1. Ni2PtPd [P4/mmm]: EAM (force field) (remark: without LO-TO splitting) top zone-centre optical mode 258 cm⁻¹
2. CdY2Ag [P4/mmm]: WC (remark: without LO-TO splitting) top zone-centre optical mode 150 cm⁻¹
3. MgHg4S4Se [R3m], +1.6% biaxial strain in the (0001) plane, other dimensions held: DFT-PBEsol (remark: without LO-TO splitting) top zone-centre optical mode 334 cm⁻¹
4. SrPdF6 [R-3m]: PET-MAD-S 1.6+D3(BJ) (machine-learned potential) (remark: without LO-TO splitting) top zone-centre optical mode 584 cm⁻¹
5. Tl3ClBr2 [P-3m1]: hybrid DFT (HSE06) (remark: without LO-TO splitting) top zone-centre optical mode 128 cm⁻¹
6. zinc orthostannate (Zn2SnO4) [Cmmm]: rigid-ion Morse (force field) (remark: without LO-TO splitting) top zone-centre optical mode 765 cm⁻¹ [experimental value: Zn2SnO4 (inverse spinel, Fd-3m): highest zone-centre phonon = 667 cm⁻¹ (ceramic, 300 K, Raman spectroscopy)]
7. VCo2 [Immm]: DFT (r2SCAN) (remark: doubtful; without LO-TO splitting) top zone-centre optical mode 294 cm⁻¹
8. IrNiCu [I4mm], under an applied pressure of 10 GPa: PET-OMat-S (machine-learned potential) (remark: without LO-TO splitting) top zone-centre optical mode 280 cm⁻¹
9. ordered Mo0.25W0.75O3 [Pm], biaxially strained by +0.8% in the (001) plane: DFT (r2SCAN) (remark: without LO-TO splitting) top zone-centre optical mode 1040 cm⁻¹
10. sodium bismuth titanate (NaBiTi2O6) [Imm2]: DFT-PBEsol (remark: without LO-TO splitting) top zone-centre optical mode 796 cm⁻¹
11. ordered Zr0.5Ti0.5Si [Amm2]: PET-MAD-S 1.6 (machine-learned potential) (remark: without LO-TO splitting) top zone-centre optical mode 428 cm⁻¹
12. InGa2BP4 [Pm]: GFN1-xTB (tight binding) (remark: without LO-TO splitting) top zone-centre optical mode 527 cm⁻¹
13. ordered Cd0.25Hg0.5Zn0.25S [Cm], -1.5% [100] uniaxial strain, lateral dimensions fixed: DFT (r2SCAN) (remark: without LO-TO splitting) top zone-centre optical mode 321 cm⁻¹
14. TaNiAl2 [P4/mmm]: hybrid DFT (HSE06) (remark: without LO-TO splitting) top zone-centre optical mode 355 cm⁻¹
15. RbLiWO4 [I-4]: DFT (r2SCAN) (remark: without LO-TO splitting) top zone-centre optical mode 963 cm⁻¹
16. Mg3GeS4 [I-42m]: SevenNet-0 (machine-learned potential) (remark: without LO-TO splitting) top zone-centre optical mode 292 cm⁻¹